We ran r2SCAN+SOC on cubic zirconium niobium fluoride ZrNbF₆ [Fm3̄m, No. 225] (on the lattice of TiNbF6) (remark: doubtful: a missing or small moment may come from starting with too little spin, or none) and found that its density of states within about 0.2 eV of the Fermi energy is 0.918 states/eV per atom.
When YPd2Al [P63/mmc] (+1% biaxial strain in the (0001) plane) is calculated with r2SCAN+D3(BJ), the density of states within about 0.2 eV of the Fermi energy is 0.540 states/eV per atom, the strain energy per atom is 2.122 meV atom⁻¹ and the mean biaxial stress (tension positive) is 1.949 GPa.
We ran MACE-MPA-0 (machine-learned potential) on tetragonal intermetallic Y₄AuCd [P4/mmm, No. 123] (remark: without LO-TO splitting) and found that its highest-frequency Γ mode without LO–TO splitting is 112 cm⁻¹.
We ran MACE-MPA-0 (machine-learned potential) on Hg3STe2 [C2] (C2 order with 48% unlike pairs) and found that its incompressibility is 14 GPa.
We ran rVV10 on monoclinic C₄H₇BrINS₂ [Cc, No. 9] (-4.5% uniaxial strain along [100]) and found that its orientationally averaged effective hole mass (harmonic average) is 2.150 m0, its strain energy per atom is 0.441 meV atom⁻¹ and its tension-positive uniaxial stress is -0.206 GPa.
When hexagonal intermetallic LiEuBi [P6₃/mmc, No. 194] is calculated with HSE06 hybrid DFT, the net spin moment is 2.33 μ_B/atom.
When Y4SiO8 [C2/m] is calculated with DFT-LDA, the calculated band gap is 3.37 eV.
We ran HSE06 hybrid DFT on rhombohedral intermetallic Cd₆Co [R3̄, No. 148] (remark: doubtful) and found that its lowest optical-branch frequency at the BZ center (negative for an imaginary mode) is 60.84 cm⁻¹.
When tetragonal ordered Sn₀.₅Si₂.₅N₄ [I4̄, No. 82] is calculated with DFT-LDA, the V/N is 10.3 Å^3/atom.
We ran r2SCAN meta-GGA on monoclinic chromium tantalum vanadium boride CrTa₄VB₆ [P2/m, No. 10] and found that its density of states within about 0.4 eV of the Fermi energy is 0.281 states/eV per atom, its Hill shear modulus is 164.9 GPa, its aggregate Young's modulus Y (VRH) is 407.7 GPa, its Hill-averaged Poisson ratio is 0.236, its longitudinal wave velocity of the polycrystalline aggregate is 6.562 km s⁻¹ and its polycrystalline shear wave velocity is 3.858 km s⁻¹.
We ran r2SCAN+D4 on C16H8F6O6S2 [P-1] and found that its V/N is 11.1 Å^3/atom. When it is measured, the volume is 11.34 Å³/atom (100 K, diffraction).
When monoclinic HNiOCl [Cm, No. 8] (spins 120° spiral) is calculated with BLYP, the calculated band gap is 1.16 eV.